Computed values

formula & space group & case & functional & remark & calculated band gap [eV] & measured \\
\hline
Bi$_4$MgO$_8$ & No. 2 & under biaxial strain of +2% in the (001) plane, other dimensions fixed & GW (G0W0@HSE06) & - & 2.5 & - \\
Al$_3$As$_4$In$_2$Sb & No. 8 & - & LC-ωPBE & - & 5.9 & - \\
Hf$_3$O$_8$Sn & No. 3 & - & TPSS & - & 4.0 & - \\
MoRuTiV & No. 216 & in the TiVMoCo lattice & SG4 & - & 0.0 & - \\
AgScSn & No. 187 & - & vdW-DF3-opt1 & - & 0.0 & - \\
S$_6$SnTaZr & No. 156 & at 3 GPa & HISS & - & 0.0 & - \\
TaGe2 & Fddd & - & HSE & - & 0.0 & TaGe2 (C40, P6222): band gap = 0 eV (a metal, no gap) \\
AsNb$_4$P$_3$ & No. 25 & under biaxial strain of -4.5% in the (001) plane, other dimensions fixed & LDA & - & 0.0 & - \\
Cd$_2$Se$_3$Zn & No. 36 & in the Cd$_2$ZnS$_3$ lattice & LDA & - & 0.9 & unstrained Cd2Se3Zn (alloy, P63mc): band gap = 1.99 eV (295 K, photoluminescence) \\
Br$_4$RaSr & No. 166 & ε$_{biax}$ = +2% in the (0001) plane & HSE & - & 5.2 & - \\
InSeZr & No. 129 & - & r²SCAN+rVV10 & - & 0.0 & - \\
NaCl-type barium monotelluride & - & ε$_{biax}$ = +0.75% in the (001) plane & GGA-PBEsol & - & 1.4 & - \\
NbSiTa & No. 139 & - & HSE03 & - & 0.0 & - \\
Ba$_3$Se$_5$V & No. 140 & - & HSE & - & 1.2 & - \\
Al$_2$Co$_2$Ti & No. 139 & at 2 GPa & HSE & doubtful: it relaxed to a cell whose proportions differ from the given one's by over 8% & 0.0 & - \\
Lu$_2$NiZn & No. 38 & - & r²SCAN+rVV10 & - & 0.0 & - \\
L10 AuCu & No. 123 & +2% uniaxial strain parallel to [110] & HSE & doubtful: it relaxed to a cell whose proportions differ from the given one's by over 8% & 0.0 & - \\
HfIr$_2$Zn & No. 225 & - & HISS & - & 0.0 & - \\
Co$_4$NbTa$_4$W$_2$Zr & No. 38 & ε$_{biax}$ = +1.5% in the (001) plane & r²SCAN & - & 0.0 & - \\
AgBrCs$_2$ & No. 123 & - & RS-DDH & - & 1.5 & - \\
AlInSrTe$_4$ & No. 125 & in the BaInAlTe$_4$ lattice & r²SCANh+SOC & doubtful: the step to a band edge, which was taken from another method's bands, may not hold here & 1.6 & - \\
BP & P-6m2 & -1% uniaxial strain along [1-100] & GW (G0W0@HSE06) & - & 1.3 & unstrained BP (F-43m): band gap = 2.0 eV (298 K) \\
Br$_3$ClF$_4$Rb$_2$Sc$_2$ & No. 107 & ε$_{biax}$ = -4.5% in the (001) plane & GLLB-SC & - & 6.3 & - \\
InCdBiBr5Cl & P1 & - & r²SCAN+SOC & - & 1.7 & - \\